Computed values

| Formula | Space group | System | Theory | Result | experiment |
|---|---|---|---|---|---|
| CsNa5As2 | Immm | - | DFT (PBEsol) | bulk modulus B_0 15 GPa | - |
| SrMnPb | P4/nmm | using the SrMnGe cell parameters | HISS | calculated band-gap energy 0.00 eV | - |
| AlAsO4 (aluminum arsenate) | C2 | - | MACE-MPA-0 (machine-learned potential) | cell volume per atom 16.8 Å3/atom | AlAsO4 (P3121): volume 13.68 Å³/atom (diffraction) |
| RuVMo2N2 | Amm2 | - | HISS | calculated band-gap energy 0.00 eV | - |